Computed values

[HSE06] OsCa2K3O6 (space group C2/m): computed VBM–CBM gap = 2.98 eV
[HSE06] Rb3K2AgF6 (space group C2/m): computed VBM–CBM gap = 5.11 eV
[GW (G₀W₀@r²SCAN)] SmKGeSe4 (space group P21) (remark: 4f levels left out): computed VBM–CBM gap = 3.16 eV; vs experimental value: band gap 2.2 eV
[HSE06] MgPoB2O6 (space group R-3): computed VBM–CBM gap = 5.12 eV